Simulation summary

BaSrBi6 [P4/mmm, tetragonal] was studied in MACE-MPA-0 (machine-learned potential), where its V/N equals 34 Å³ per atom.
Within PET-MAD-S 1.6 (machine-learned potential), InGaN2 [P3m1] is found to have a V/N of 13 Å³ per atom.
NaLaHfZrO6 [Cm, monoclinic] was studied in r2SCAN, where its V/N equals 13 Å³ per atom.
Within GFN1-xTB (tight binding), In2GaAlN4 [Cm] is found to have a V/N of 15 Å³ per atom.
Within PBEsol, ZrCoNiSi2 [I-4m2, tetragonal] is found to have a V/N of 13 Å³ per atom.
Fe2CoNi3 [C2] was studied in PBE, where its V/N equals 11 Å³ per atom.
CsRbK2Nb4O12 [I4/mmm] was studied in r2SCAN, where its V/N equals 13 Å³ per atom.
Within r2SCAN, Si3C [R3m, rhombohedral] is found to have a V/N of 15 Å³ per atom.
Within LDA, SnPtS4 [C2/m, monoclinic] is found to have a V/N of 20 Å³ per atom.
Cd2Zn2Se3S [Fmm2, orthorhombic] was studied in PET-OMat-S (machine-learned potential), where its V/N equals 26 Å³ per atom.
Within PBEsol, Ba2TiHfO6 [Fm-3m, cubic] is found to have a V/N of 13 Å³ per atom.
Within PET-MAD-S 1.6 (machine-learned potential), Sn3Si3Ge2 [Cm, monoclinic] is found to have a V/N of 26 Å³ per atom.
In3Te4 [R-3m, rhombohedral] was studied in PBE+D3(BJ), where its V/N equals 30 Å³ per atom.
Within SevenNet-0 (machine-learned potential), CuZr [R-3m, rhombohedral] is found to have a V/N of 18 Å³ per atom.
LaScBi2Al4O12 [P-42m, tetragonal] was studied in SevenNet-0+D3(BJ) (machine-learned potential), where its V/N equals 10 Å³ per atom.
Be2IBr3 [Cm] was studied in r²SCAN+D3(BJ), where its V/N equals 29 Å³ per atom.
AgBiAsCl [R3m, rhombohedral] was studied in LDA, where its V/N equals 23 Å³ per atom.
Within PBE, MgCdS2 [R-3m, rhombohedral] is found to have a V/N of 19 Å³ per atom.
Within LDA, Al4GaAs5 [Cm] is found to have a V/N of 22 Å³ per atom.
GdN (gadolinium(III) nitride) [Fm-3m, cubic] was studied in PBEsol, where its V/N equals 15 Å³ per atom. Experimentally, it has a volume of 15.62 Å³/atom (diffraction).
Within MACE-MPA-0+D3(BJ) (machine-learned potential), CdIn4As4Se [R3m, rhombohedral] is found to have a V/N of 29 Å³ per atom.
Within r²SCAN+rVV10, Ba2Sr2IrRhO8 [Amm2] (remark: doubtful) is found to have a V/N of 14 Å³ per atom.
Within PBE, W5Mo [Cmmm] is found to have a V/N of 16 Å³ per atom.
InAl5N6 [Cm] was studied in PET-MAD-S 1.6 (machine-learned potential), where its V/N equals 11 Å³ per atom.
Within PBEsol, CuAu-ordered InGaP2 [P-4m2] is found to have a V/N of 23 Å³ per atom.
Ge2Bi2Se5 [Cm, monoclinic] was studied in PET-OMat-S (machine-learned potential), where its V/N equals 29 Å³ per atom.
YGaO3 [R3c, rhombohedral] was studied in SevenNet-l3i5 (machine-learned potential), where its V/N equals 12 Å³ per atom.
Ag3Cu2AuIn2 [Pmm2, orthorhombic] was studied in PBEsol, where its V/N equals 17 Å³ per atom.
Within PBEsol, Ru [Cmcm] is found to have a V/N of 13 Å³ per atom. Experimentally, Ru (P63/mmc) has a volume of 13.57 Å³/atom (diffraction).
MgZn3O4 [Pm-3m] was studied in rigid-ion Morse (force field), where its V/N equals 9 Å³ per atom.
YTaBr3Cl5 [P1, triclinic] was studied in SevenNet-l3i5+D3(BJ) (machine-learned potential), where its V/N equals 30 Å³ per atom.
Within PBEsol, VMo3N4 [P6_3/mmc, hexagonal] is found to have a V/N of 9 Å³ per atom.